Computed values

Q: What does WC give for MgCdTe2 (P-4m2)?
A: The calculated Eg (direct) is 1.252 eV.

Q: What does r²SCAN give for HgZn3Se2Te2 (Pmm2) (under biaxial strain of -0.5% in the (001) plane)?
A: The calculated Eg (direct) is 0.706 eV.

Q: What does PBE+D4 give for ZnSe (R3m) (+0.5% biaxial strain in the (0001) plane)?
A: The calculated Eg (direct) is 1.308 eV.
Measurements on unstrained ZnSe (F-43m) find a band gap of 2.58 eV (298 K).

Task: estimate the HSE result for SiGe7 (P-43m) (under biaxial strain of +0.8% in the (111) plane) (remark: doubtful: the step to a band edge, which was taken from another method's bands, may not hold here).
Answer: calculated Eg (direct) 0.786 eV

Task: estimate the HSE result for ScInO3 (R-3) (-1% biaxial strain in the (0001) plane).
Answer: calculated Eg (direct) 4.713 eV

Task: estimate the HSE06@PBE result for InGa3P4 (P3m1).
Answer: calculated Eg (direct) 1.639 eV

Task: estimate the HSE03 result for ScInN2 (R-3m) (+1.6% (0001) biaxial strain, out-of-plane dimension fixed).
Answer: calculated Eg (direct) 3.228 eV

Task: estimate the GW (G0W0@PBE) result for CaC2-type strontium carbide (+3% [001] uniaxial strain).
Answer: calculated Eg (direct) 4.371 eV

Q: What does r²SCAN give for chalcopyrite silver aluminium selenide (I-42d) (under biaxial strain of -4.5% in the (100) plane)?
A: The calculated Eg (direct) is 1.862 eV.
Experimentally, unstrained AgAlSe2 (I-42d) has a band gap of 2.55 eV.

Task: estimate the GW (G0W0@PBE) result for rutile SnO2 (P42/mnm) (+3% biaxial strain in the (001) plane).
Answer: calculated Eg (direct) 2.149 eV
In the lab, unstrained SnO2 (P42/mnm) shows a band gap of 3.54 eV.

Q: What does PBE0 give for BST50 (P4mm) (+2.4% [100] uniaxial strain)?
A: The calculated Eg (direct) is 4.411 eV.
As measured, BaSrTi2O6 (alloy, Pm-3m) has a smallest direct gap of 3.96 eV (film, optical transmittance).

Q: What does HSE06@PBE give for Ga2AsCl (Pmn21) (under biaxial strain of -1% in the (001) plane)?
A: The calculated Eg (direct) is 1.812 eV.